GGA-PBEsol gives β-BiPd a V/N of 21.2 Å³ per atom. When it is measured, the volume is 20.90 Å³/atom (diffraction).

PBEsol0 predicts that cubic lead titanate has a calculated electronic band gap of 3.33 eV.

GGA-PBEsol gives InAlO<sub>3</sub> in P6<sub>3</sub>/mmc, No. 194 a bulk modulus B<sub>0</sub> of 197 GPa.

GGA-PBEsol predicts that CdMnPI in Cm, No. 8 (+1% biaxial strain in the (001) plane) has a cell length a of 6.691 Å, a length of lattice vector b of 3.982 Å, a density of 5.620 g/cc, an average nearest-neighbour interatomic distance of 2.491 Å, a minimum first-shell coordination distance d<sub>min</sub> of P of 2.332 Å and a longest P–neighbour distance in the first coordination sphere of 2.597 Å.

GGA-PBEsol gives ordered InP<sub>0.375</sub>As<sub>0.625</sub> in Amm2, No. 38 (Amm2 order with 42% unlike pairs) a V/N of 27.1 Å³ per atom.

SevenNet-0 (machine-learned potential) predicts that CoNiCu in P3m1, No. 156 has an elastic stiffness c44 of 35.44 GPa, a ν<sub>H</sub> of 0.366, a longitudinal wave velocity of the polycrystalline aggregate of 5.151 km s⁻¹, an aggregate shear-wave velocity V<sub>S</sub> of 2.365 km s⁻¹ and a θ<sub>D</sub> from elastic constants of 353.7 K.

SevenNet-0+D3(BJ) (machine-learned potential) predicts that LiBaGaF<sub>6</sub> in P-31c, No. 163 (+1% uniaxial strain along [0001]) has a V/N of 15.0 Å³ per atom.

PBE+D3 predicts that beta-indium(III) selenide has a softest optical mode frequency at q = 0 (negative if unstable) of -66.43 cm⁻¹.

GGA-PBEsol predicts that Pd<sub>2</sub>NiSi<sub>6</sub> in Immm, No. 71 has a density of 5.452 g/cc, an average nearest-neighbour interatomic distance of 2.377 Å, a cell length a of 3.898 Å, a length of lattice vector b of 5.854 Å, a unit-cell edge length c of 11.75 Å and a mean distance between the palladium site and the 8 closest atoms of 2.488 Å.

PET-OMat-S+D3(BJ) (machine-learned potential) gives MgB<sub>2</sub>I<sub>8</sub> in P-3m1, No. 164 a V/N of 38.7 Å³ per atom.

GGA-PBE gives boron arsenide in P6<sub>3</sub>/mmc, No. 194 a density of 5.665 g/cc, an average nearest-neighbour interatomic distance of 2.325 Å, a cell length a of 3.268 Å, a unit-cell edge length c of 5.435 Å and a smallest separation between any boron atom and another atom of 2.325 Å. As measured, BAs (F-43m) has a density of 5.22 g/cm³.

GLLB-SC gives HfZrSnSe<sub>6</sub> in P3m1, No. 156 (+2% biaxial strain in the (0001) plane) a calculated electronic band gap of 0.77 eV.

vdW-DF-cx gives Au<sub>4</sub>Ag<sub>5</sub>Sn<sub>3</sub> in P3m1, No. 156 a V/N of 19.1 Å³ per atom.

MACE-MPA-0 (machine-learned potential) gives SrPt<sub>3</sub>O<sub>6</sub> in Cmmm, No. 65 a formation energy from the elements of -1.17 eV per atom.

GGA-PBE predicts that TaNbMo2Co12 in P-6m2 (+1% biaxial strain in the (0001) plane) has a D(E) averaged from about 0.4 eV below to about 0.4 eV above E<sub>F</sub> of 0.940 states/eV per atom, a degree of spin polarisation around E<sub>F</sub> of -12.19 %, a maximum local spin moment of 0.454 μ_B, an energy relative to the unstrained structure of 3.219 meV/atom and a mean biaxial stress (tension positive) of 4.641 GPa.

GGA-PBE predicts that ordered Hf<sub>0.5</sub>Ti<sub>0.5</sub>O<sub>2</sub> in Pnc2, No. 30 (+1.2% biaxial strain in the (001) plane) has a cell length a of 5.137 Å, a length of lattice vector b of 4.846 Å, a unit-cell edge length c of 5.662 Å, a density of 6.841 g/cc, an average nearest-neighbour interatomic distance of 1.936 Å and a minimum first-shell coordination distance d<sub>min</sub> of O of 1.871 Å. Experiment gives unstrained Hf0.5Ti0.5O2 (Pbcn) a density of 7.21 g/cm³.

r2SCAN meta-GGA gives Pd<sub>3</sub>Al<sub>7</sub> in Im-3m, No. 229 (remark: doubtful) a D(E) averaged from about 0.4 eV below to about 0.4 eV above E<sub>F</sub> of 0.227 states/eV per atom.

GGA-PBE gives Tl3AsSe3 in R3m (on the lattice of Tl3AsS3) a harmonic mean of the directional hole effective masses of 0.284 m₀.

GGA-PBEsol predicts that Al<sub>3</sub>SbAs<sub>2</sub> in I-4m2, No. 119 (remark: without LO-TO splitting) has a highest-frequency Γ mode without LO–TO splitting of 366 cm⁻¹.

PET-OMat-S+D3(BJ) (machine-learned potential) gives HgTe in P3221 (-1% biaxial strain in the (0001) plane) an energy relative to the unstrained structure of 0.873 meV/atom and a mean biaxial stress (tension positive) of -0.466 GPa.

DFT-LDA predicts that Sr2Zr2Ni3O8 in I4/mmm has a D(E) averaged from about 0.4 eV below to about 0.4 eV above E<sub>F</sub> of 0.503 states/eV per atom.

SevenNet-l3i5 (machine-learned potential) predicts that Pd<sub>2</sub>NiGe<sub>2</sub>Si in P-4m2, No. 115 (-3.6% biaxial strain in the (001) plane) (remark: doubtful: it relaxed to a cell whose proportions differ from the given one's by over 8%) has an energy relative to the unstrained structure of 10.41 meV/atom and a mean biaxial stress (tension positive) of -2.674 GPa.

rev-vdW-DF2 predicts that a free-standing 2D crystal of GeSb<sub>2</sub>Se<sub>4</sub> (-0.75% biaxial strain in its plane) (remark: doubtful) has an ionization potential of 5.76 eV.

PET-MAD-S 1.6+D3(BJ) (machine-learned potential) predicts that ordered Sc<sub>0.5</sub>Al<sub>0.5</sub>N in P3m1, No. 156 (at 15 GPa) has a V/N of 10.8 Å³ per atom.

r2SCAN meta-GGA predicts that Hf<sub>2</sub>W<sub>2</sub>C<sub>3</sub> in R-3m, No. 166 (+1.5% uniaxial strain along [0001], other dimensions held) has a D(E) averaged from about 0.2 eV below to about 0.2 eV above E<sub>F</sub> of 0.497 states/eV per atom.

GGA-PBE gives cadmium tin phosphide in P-4m2, No. 115 (at 2 GPa) (remark: without LO-TO splitting) a highest-frequency Γ mode without LO–TO splitting of 317 cm⁻¹.

LAK gives wurtzite boron phosphide in P6<sub>3</sub>mc, No. 186 a V/N of 11.8 Å³ per atom. In experiments on BP (F-43m), the volume is 11.68 Å³/atom (diffraction).

GGA-PBE predicts that MgCdTe2 in P3m1 (remark: without LO-TO splitting) has a highest-frequency Γ mode without LO–TO splitting of 236 cm⁻¹.

r2SCAN meta-GGA predicts that ordered YSc<sub>0.5</sub>In<sub>0.5</sub>N<sub>2</sub> in Cm, No. 8 (-2% biaxial strain in the (001) plane) (remark: without LO-TO splitting) has a highest-frequency Γ mode without LO–TO splitting of 616 cm⁻¹.

PBE+D3(BJ) predicts that copper gallium oxide in P3m1, No. 156 (-1% biaxial strain in the (0001) plane) has a D(E) averaged from about 0.4 eV below to about 0.4 eV above E<sub>F</sub> of 0.387 states/eV per atom, a degree of spin polarisation around E<sub>F</sub> of -21.27 % and a maximum local spin moment of 0.276 μ_B.

PBE+D3 gives Ba<sub>3</sub>Al<sub>2</sub>Si<sub>2</sub> in Immm, No. 71 (+3% biaxial strain in the (010) plane) a V/N of 32.2 Å³ per atom. Measurements on unstrained Ba3Al2Si2 (Immm) find a volume of 29.86 Å³/atom (diffraction).

GGA-PBE gives ordered In<sub>0.5</sub>Ga<sub>0.5</sub>N in Cm, No. 8 (-0.8% uniaxial strain along [100]) a calculated electronic band gap of 0.35 eV. Experiment gives In0.5Ga0.5N (alloy, wurtzite, P63mc) a band gap of 1.75 eV (film, 295 K, optical absorption).